Calculated properties

With r²SCAN, we obtain for ErMo2Al4 (space group I4/mmm) a G of 93.9 GPa, a modulus of elasticity of 231 GPa, a negative ratio of transverse to axial strain of 0.23, a ρ_calc of 6.51 g/cm^3, an inverse volume compressibility of 143 GPa and a universal anisotropy factor AU of 0.25.
With r²SCAN, we obtain for Nb2Ni3Al (space group P6_3/mmc) a G of 95.5 GPa, a modulus of elasticity of 247 GPa, a negative ratio of transverse to axial strain of 0.29, a ρ_calc of 8.06 g/cm^3, an inverse volume compressibility of 197 GPa and a universal anisotropy factor AU of 0.05.
Calculations on Sr3Mg5Zn6 (space group Immm) with r²SCAN yield a G of 24.6 GPa, a modulus of elasticity of 60.7 GPa, a negative ratio of transverse to axial strain of 0.23, a ρ_calc of 3.88 g/cm^3, an inverse volume compressibility of 36.9 GPa and a universal anisotropy factor AU of 0.56.
With r²SCAN, we obtain for FeCoSn4 (space group I422) a G of 52.2 GPa, a modulus of elasticity of 129 GPa, a negative ratio of transverse to axial strain of 0.24, a ρ_calc of 8.58 g/cm^3, an inverse volume compressibility of 81.7 GPa and a universal anisotropy factor AU of 0.34.
Calculations on Sr(OH)Br (space group C2/m) with r²SCAN yield a G of 10.8 GPa, a modulus of elasticity of 28.9 GPa, a negative ratio of transverse to axial strain of 0.33, a ρ_calc of 3.69 g/cm^3, an inverse volume compressibility of 27.8 GPa and a universal anisotropy factor AU of 0.58.
Calculations on Rh2In2Sn (space group P-3m1) with r²SCAN yield a G of 55.5 GPa, a modulus of elasticity of 146 GPa, a negative ratio of transverse to axial strain of 0.32, a ρ_calc of 9.62 g/cm^3, an inverse volume compressibility of 135 GPa and a universal anisotropy factor AU of 0.04.
With r²SCAN, we obtain for Cs2CaTa6Cl18 (space group R-3) a G of 14.4 GPa, a modulus of elasticity of 35.7 GPa, a negative ratio of transverse to axial strain of 0.24, a ρ_calc of 4.97 g/cm^3, an inverse volume compressibility of 22.5 GPa and a universal anisotropy factor AU of 0.52.
Calculations on Ti2Ir2PdCuAl2 (space group P-4m2) with r²SCAN yield a G of 46.1 GPa, a modulus of elasticity of 128 GPa, a negative ratio of transverse to axial strain of 0.39, a ρ_calc of 10.3 g/cm^3, an inverse volume compressibility of 202 GPa and a universal anisotropy factor AU of 7.2.
Calculations on Mg2CrPd9 (space group P4/mmm) with r²SCAN yield a G of 49.2 GPa, a modulus of elasticity of 133 GPa, a negative ratio of transverse to axial strain of 0.35, a ρ_calc of 9.74 g/cm^3, an inverse volume compressibility of 151 GPa and a universal anisotropy factor AU of 1.3.
Calculations on Sc6CN2S3 (space group C2/m) with r²SCAN yield a G of 103 GPa, a modulus of elasticity of 249 GPa, a negative ratio of transverse to axial strain of 0.21, a ρ_calc of 3.85 g/cm^3, an inverse volume compressibility of 143 GPa and a universal anisotropy factor AU of 0.06.
With r²SCAN, we obtain for TaPt2Cu2 (space group C2/m) a G of 80.1 GPa, a modulus of elasticity of 215 GPa, a negative ratio of transverse to axial strain of 0.34, a ρ_calc of 16.3 g/cm^3, an inverse volume compressibility of 229 GPa and a universal anisotropy factor AU of 1.0.
With r²SCAN, we obtain for TiVCr (space group Imma) a G of 41.1 GPa, a modulus of elasticity of 115 GPa, a negative ratio of transverse to axial strain of 0.39, a ρ_calc of 5.97 g/cm^3, an inverse volume compressibility of 181 GPa and a universal anisotropy factor AU of 0.56.
Calculations on Er3Al5O12 (space group Ia-3d) with r²SCAN yield a G of 117 GPa, a modulus of elasticity of 293 GPa, a negative ratio of transverse to axial strain of 0.25, a ρ_calc of 6.48 g/cm^3, an inverse volume compressibility of 194 GPa and a universal anisotropy factor AU of 0.00. When Er3Al5O12 (Ia-3d) is measured, the density is 6.397 g/cm³ (garnet).
With r²SCAN, we obtain for SrLaPt2 (space group P2_1/m) a G of 26.1 GPa, a modulus of elasticity of 69.5 GPa, a negative ratio of transverse to axial strain of 0.33, a ρ_calc of 9.87 g/cm^3, an inverse volume compressibility of 69.4 GPa and a universal anisotropy factor AU of 0.44.
Calculations on Na4(AsO4)(OH) (space group Pnma) with r²SCAN yield a G of 29.6 GPa, a modulus of elasticity of 74.5 GPa, a negative ratio of transverse to axial strain of 0.26, a ρ_calc of 3.05 g/cm^3, an inverse volume compressibility of 50.8 GPa and a universal anisotropy factor AU of 0.14.
Calculations on CaLaCo4Ge4 (space group P4/mmm) with r²SCAN yield a G of 60.2 GPa, a modulus of elasticity of 149 GPa, a negative ratio of transverse to axial strain of 0.24, a ρ_calc of 6.96 g/cm^3, an inverse volume compressibility of 95.6 GPa and a universal anisotropy factor AU of 0.24.
Calculations on SrAg2SiS4 (space group I222) with r²SCAN yield a G of 19.6 GPa, a modulus of elasticity of 52.1 GPa, a negative ratio of transverse to axial strain of 0.33, a ρ_calc of 4.34 g/cm^3, an inverse volume compressibility of 48.6 GPa and a universal anisotropy factor AU of 0.43. Measurements on SrAg2SiS4 (tetragonal, I-42m) find a density of 4.379 g/cm³ (X-ray density).
With r²SCAN+U, we obtain for NaTiSi2O6 (space group P-1) a G of 60.6 GPa, a modulus of elasticity of 155 GPa, a negative ratio of transverse to axial strain of 0.28, a ρ_calc of 3.35 g/cm^3, an inverse volume compressibility of 116 GPa and a universal anisotropy factor AU of 0.63. When NaTiSi2O6 (C2/c) is measured, the bulk modulus is 115.9 GPa (single crystal, high-pressure single-crystal X-ray diffraction).
Calculations on La2ZnCoO6 (space group R-3) with r²SCAN+U yield a G of 59.9 GPa, a modulus of elasticity of 161 GPa, a negative ratio of transverse to axial strain of 0.34, a ρ_calc of 7.13 g/cm^3, an inverse volume compressibility of 172 GPa and a universal anisotropy factor AU of 0.53.
Calculations on KYTe2 (space group R-3m) with r²SCAN+rVV10 yield a G of 20.4 GPa, a modulus of elasticity of 50.6 GPa, a negative ratio of transverse to axial strain of 0.24, a ρ_calc of 4.55 g/cm^3, an inverse volume compressibility of 32.1 GPa and a universal anisotropy factor AU of 0.84.
Calculations on CaLa2Pt9 (space group R-3m) with r²SCAN yield a G of 52.1 GPa, a modulus of elasticity of 142 GPa, a negative ratio of transverse to axial strain of 0.36, a ρ_calc of 15 g/cm^3, an inverse volume compressibility of 166 GPa and a universal anisotropy factor AU of 0.48.
With r²SCAN, we obtain for gamma-Ni2Zn11 a G of 55.4 GPa, a modulus of elasticity of 144 GPa, a negative ratio of transverse to axial strain of 0.30, a ρ_calc of 8.11 g/cm^3, an inverse volume compressibility of 118 GPa and a universal anisotropy factor AU of 0.53.
With r²SCAN, we obtain for ErIrGe (space group Pnma) a G of 73.6 GPa, a modulus of elasticity of 190 GPa, a negative ratio of transverse to axial strain of 0.29, a ρ_calc of 13.1 g/cm^3, an inverse volume compressibility of 151 GPa and a universal anisotropy factor AU of 0.30.
With r²SCAN, we obtain for SrCu2(TeO3)2Cl2 (space group P2_1) a G of 25.7 GPa, a modulus of elasticity of 65.9 GPa, a negative ratio of transverse to axial strain of 0.28, a ρ_calc of 4.88 g/cm^3, an inverse volume compressibility of 50.6 GPa and a universal anisotropy factor AU of 0.78.
Calculations on Au3Ge (space group I4/mmm) with r²SCAN yield a G of 10.1 GPa, a modulus of elasticity of 29.5 GPa, a negative ratio of transverse to axial strain of 0.46, a ρ_calc of 15.6 g/cm^3, an inverse volume compressibility of 126 GPa and a universal anisotropy factor AU of 4.3.
With r²SCAN, we obtain for Ti4NbBi4 (space group I4/m) a G of 20.5 GPa, a modulus of elasticity of 55.4 GPa, a negative ratio of transverse to axial strain of 0.35, a ρ_calc of 8.84 g/cm^3, an inverse volume compressibility of 60.8 GPa and a universal anisotropy factor AU of 9.0.
With r²SCAN, we obtain for Ag2Ru2O7 (space group C2/m) a G of 13.8 GPa, a modulus of elasticity of 38.9 GPa, a negative ratio of transverse to axial strain of 0.41, a ρ_calc of 5.21 g/cm^3, an inverse volume compressibility of 57.1 GPa and a universal anisotropy factor AU of 5.7.
Calculations on Ca8Au2N3 (space group C2/m) with r²SCAN yield a G of 14.4 GPa, a modulus of elasticity of 39.3 GPa, a negative ratio of transverse to axial strain of 0.36, a ρ_calc of 4.01 g/cm^3, an inverse volume compressibility of 47.0 GPa and a universal anisotropy factor AU of 8.8.
With r²SCAN, we obtain for La3PO3 (space group C2/m) a G of 27.4 GPa, a modulus of elasticity of 74.6 GPa, a negative ratio of transverse to axial strain of 0.36, a ρ_calc of 5.68 g/cm^3, an inverse volume compressibility of 87.4 GPa and a universal anisotropy factor AU of 1.3.
With r²SCAN, we obtain for Y2NiRh3 (space group R-3m) a G of 57.3 GPa, a modulus of elasticity of 153 GPa, a negative ratio of transverse to axial strain of 0.34, a ρ_calc of 8.92 g/cm^3, an inverse volume compressibility of 157 GPa and a universal anisotropy factor AU of 0.36.
Calculations on Gd3AlCrS7 (space group P1) with r²SCAN yield a G of 33.7 GPa, a modulus of elasticity of 86.0 GPa, a negative ratio of transverse to axial strain of 0.28, a ρ_calc of 5.10 g/cm^3, an inverse volume compressibility of 64.4 GPa and a universal anisotropy factor AU of 0.20.
Calculations on BaTi2O5 (space group C2) with r²SCAN yield a G of 70.5 GPa, a modulus of elasticity of 180 GPa, a negative ratio of transverse to axial strain of 0.27, a ρ_calc of 5.09 g/cm^3, an inverse volume compressibility of 129 GPa and a universal anisotropy factor AU of 0.64. In the lab, it shows a density of 5.2 g/cm³ (monoclinic, single crystal).